First-principles data

MoSi₃C₄ in P3m1, #156 by DFT-PBEsol => V/N 11 Å³/atom
rhombohedral potassium niobate by DFT-PBE => V/N 13 Å³/atom; vs expt.: KNbO3 (P4mm): volume = 12.98 Å³/atom (diffraction)
InGa₅P₃Sb₂As in Pm, #6 by PW91 => V/N 25 Å³/atom
cesium hexafluorobismuthate in R3̄, #148 by SevenNet-0 (machine-learned potential) => V/N 21 Å³/atom; vs expt.: volume = 18.78 Å³/atom (diffraction)